Simulation summary

[HSE06] HfV2O6 (Pbcn) (remark: the magnetic order is undecided): magnetic moment per atom = 0.2 μB/atom
[r2SCAN] HfPd5 (#65): bulk modulus = 185 GPa
[r2SCAN] molybdenum mononitride (#194), (10-10) face: E_vac − E_F = 4.8 eV; vs expt.: MoN (phase not stated): work function 5.33 eV (capacitor top electrode material)
[Meep, on r²SCAN] orthorhombic tungsten monoboride: WGP extinction ratio at 365 nm = 25.9 dB, optical transmission through the wire-grid polarizer (WGP) at 365 nm = 66 %
[PBEsol] NiZnSb (F-43m): magnetic moment per atom = 0.0 μB/atom
[r2SCAN] AsGePZn (#9): cell volume per atom = 21 Å^3/atom
[r2SCAN] MgIr2 (P63/mmc), (11-22) surface: surface energy = 2.0 J/m^2
[r²SCAN+DMFT at 600 K with a fixed double counting] MnFe5Al6 (C2/m), double counting: fixed, bands: r2scan, kelvin: 600 (remark: with mostly assumed scattering): paramagnetic PF (DMFT, 600 K) = 0.2 μW/(cm K²), electronic thermal conductivity κ_e in the paramagnetic state at 600 K from DMFT = 21.2 W/(m·K)
[r²SCAN+rVV10] Ag3AuTe2 (#214): magnetic moment per atom = 0.0 μB/atom
[r2SCAN] Si4Y2Zr3 (#14): ħω_p (r²SCAN) = 2.14 eV, 300 K resistivity of 8-nm-wide square nanowires calculated with the r²SCAN functional = 95.1 μΩ·cm, phonon-limited resistivity at 77 K from the Ziman formula (r2SCAN) = 9.34 μΩ·cm, electron transport lifetime τ_tr at 300 K (Drude model, r2SCAN) = 13.7 fs, phonon-limited temperature coefficient of resistivity α (r2SCAN, 300 K) = 0.383 % per K, resistivity anisotropy ρ_max/ρ_min = 1.22
[HSE06] Ho2TeSe2 (Immm): formation enthalpy = -2.0 eV per atom
[r2SCAN] AlCaRh (#57): cell volume per atom = 20 Å^3/atom
[r2SCAN] Sc5Se4 (#87): square root of the Fermi-surface average of v_F² = 2.23 10⁵ m/s, Drude plasma frequency for E ∥ a = 1.66 eV, b-axis plasma frequency = 1.66 eV, plasma frequency along the c axis = 2.39 eV
[r2SCAN] silver selenide (#19): cell volume per atom = 20 Å^3/atom; vs expt.: volume 19.80 Å³/atom (diffraction)
[r2SCAN] HfN4Y5 (#12): cell volume per atom = 17 Å^3/atom
[revTPSS] manganese tetraboride (#14): magnetic moment per atom = 0.0 μB/atom
[PBEsol] Ge8NiSc4 (#25): formation enthalpy = -0.6 eV per atom
[r2SCAN] Cu2ZnZr3 (#227): plasma frequency anisotropy ω_p,mid/ω_p,max along the principal axes = 1, solar-weighted absorptance of a planar surface = 36 %, luminous transmittance in daylight (10 nm film) = 22 %, localised surface plasmon Q factor (−ε_1/ε_2) for 555 nm light = 0.48, reflectivity R(λ = 555 nm) = 64 %, difference in reflectivity between polarization directions at a wavelength of 555 nm = 0 points
[r2SCAN] CaCu3Y (#63): relative width of the superconducting gap distribution on the Fermi surface in r2SCAN, with any spin-orbit coupling correction = 90 %, intrinsic London penetration depth from r²SCAN, with any correction for spin-orbit coupling = 57 nm, ξ_clean (r²SCAN, incl. spin-orbit coupling correction, if any) = 544 nm, twice the first moment of the Eliashberg function α²F(ω) = 80.6 meV², r2SCAN logarithmically averaged phonon energy ħω_log, with the spin-orbit coupling correction if any = 9.4 meV
[HSE06] Ag2Cu2O3 (#141) (remark: with a line 92% as strong at 522 cm⁻¹): position of the strongest IR peak (HSE06) = 495 cm^-1
[r²SCAN+rVV10] AlNOZn (#26): magnetic moment per atom = 0.0 μB/atom
[r2SCAN] Ag5Cd5Li2 (#12): ρ(300 K) = 6 μΩ·cm
[r2SCAN] Cd5Li2O5 (#12), (31-1) face: surface energy = 0.6 J/m^2
[r2SCAN] cadmium telluride: phonon thermal conductivity κ_ph in the direction where it is highest, from the Boltzmann equation with r2SCAN at 300 K = 6.11 W/(m·K)
[r2SCAN] CrNiAs (P-62m): formation enthalpy = -0.3 eV per atom
[r2SCAN] Li3MgNi4O8 (R-3m): luminous transmittance in daylight (10 nm film) = 61 %, localised surface plasmon Q factor (−ε_1/ε_2) for 633 nm light = 0.00, reflectivity R(λ = 633 nm) = 25 %, difference in reflectivity between polarization directions at a wavelength of 633 nm = 9 points, mean interband contribution to Im ε between 800 and 2500 nm = 7.7, average 700–1350 nm optical absorption per particle volume for a small spherical nanoparticle in water = 5.7 μm² per μm³
[HSE06+D3] GeHfTe3 (#62): theoretical E_g^dir = 0.54 eV, theoretical density = 7.10 g/cm3, decomposition energy (negative if stable) = 58 meV atom⁻¹
[strained cells' levels (r²SCAN, without spin-orbit coupling)] rubidium ditungstate (#14): electron deformation potential = 2.6 eV
[r²SCAN with independent particles and HSE06's gap] As2S5Tl4 (#8): variation of the optical absorption onset with polarisation = 0.20 eV, high-frequency dielectric constant ε_∞ in the independent-particle approximation = 8.82, theoretical maximum solar cell efficiency for a film 500 nm thick = 18.4 %, optical absorption coefficient α at 589 nm = 7.74 per μm
[optB86b-vdW] SeTa2 (#129): theoretical energy band gap = 0.0 eV; vs expt.: band gap 0 eV (a metal, no gap)
[DD-RSH-CAM with spin-orbit coupling] YAG garnet: offset of the lowest direct gap above the band gap calculated with DD-RSH-CAM = 0.00 eV
[perturbation theory (r²SCAN)] K2PtO2 (Immm): electronic relative permittivity ε_el provided to AMSET = 3.9